Calculated properties

DFT-PBEsol gives CsHClF [#46] (-1.5% biaxial strain in the (010) plane) a unit-cell parameter a of 8.201 Å, a b lattice parameter of 7.005 Å, a mass density of 3.305 g cm⁻³ and a mean NN distance of 1.747 Å.
DFT-PBEsol predicts that CoNi3 [#139] has a unit-cell parameter a of 3.460 Å, a c of 6.974 Å, a mass density of 9.350 g cm⁻³, a mean NN distance of 2.446 Å, a min. Co–1NN distance of 2.446 Å and a first-shell Co bond distance (max.) of 2.456 Å.
DFT-PBEsol predicts that proustite (silver thioarsenite) (+1.5% uniaxial strain along [0001]) has a unit-cell parameter a of 10.57 Å, a c of 8.914 Å, a mass density of 5.712 g cm⁻³, a mean NN distance of 2.348 Å, a min. As–1NN distance of 2.300 Å and a first-shell As bond distance (max.) of 2.300 Å. In experiments on unstrained Ag3AsS3 (R3c), a = 10.816, c = 8.695 Å (299 K, powder XRD). In experiments on unstrained Ag3AsS3 (proustite, R3c), the density is 5.57 g/cm³ (pure).
DFT-PBEsol predicts that Li2PtZn [#123] (remark: doubtful) has a unit-cell parameter a of 3.201 Å.